DFT results

* Ba2EuO6Sb (I4/m): r2SCAN+rVV10 theoretical density 7.02 g/cc, decomposition energy (negative if stable) -110 meV per atom, atomisation energy per atom 5.50 eV/atom; vs lab value: Ba2EuO6Sb (Fm-3m): density = 6.996 g/cm³
* AgAuS (Fddd): r2SCAN+rVV10 theoretical density 9.11 g/cc, atomisation energy per atom 3.43 eV/atom; vs lab value: AgAuS (petrovskaite): density = 9.44 g/cm³ (X-ray density)
* HfIrLiSn (F-43m): r2SCAN atomic volume 17.3 Å3/atom
* Ca2Ir3Li (P63/mmc): r2SCAN atomic volume 17.8 Å3/atom
* BaPtH6 (R-3m): r2SCAN theoretical density 5.79 g/cc, decomposition energy (negative if stable) 75 meV per atom, atomisation energy per atom 3.19 eV/atom
* CaCoSiZr (Pmc21): r2SCAN ΔEf -0.44 eV/atom
* Cl12Cs4RhSb (P4/mmm): r2SCAN+rVV10 theoretical density 3.72 g/cc, decomposition energy (negative if stable) -29 meV per atom, atomisation energy per atom 3.19 eV/atom
* MgMnN2 (R-3m): r2SCAN net magnetization 0.00 μ_B/atom
* F2Mg8O7 (P-1): r2SCAN+rVV10 shear modulus 93.2 GPa, Young's modulus E 225 GPa
* IrBe (Pm-3m): r2SCAN shear modulus 143 GPa, Young's modulus E 364 GPa
* CuSnTi (P63mc): r2SCAN shear modulus 56.4 GPa, Young's modulus E 144 GPa
* RePd7 (Fm-3m): r2SCAN shear modulus 76 GPa, Young's modulus E 203 GPa
* CeCu2Si2 (I4/mmm): PBE atomic volume 16.4 Å3/atom; vs lab value: volume = 16.59 Å³/atom (198 K, diffraction)
* mercury difluoride (Pnma): r2SCAN atomic volume 13.4 Å3/atom; vs lab value: HgF2 (Fm-3m): volume = 14.17 Å³/atom (diffraction)
* dicesium chromate (C2/m), compare: structure: PBEsol PBEsol band gap 3.11 eV
* EuGdRbS3 (P3m1): PBE largest atomic magnetic moment 6.78 Bohr magnetons, magnetisation μ0M 0.00 T, energy of the lowest non-ferromagnetic order relative to the ferromagnetic state -15 meV per magnetic atom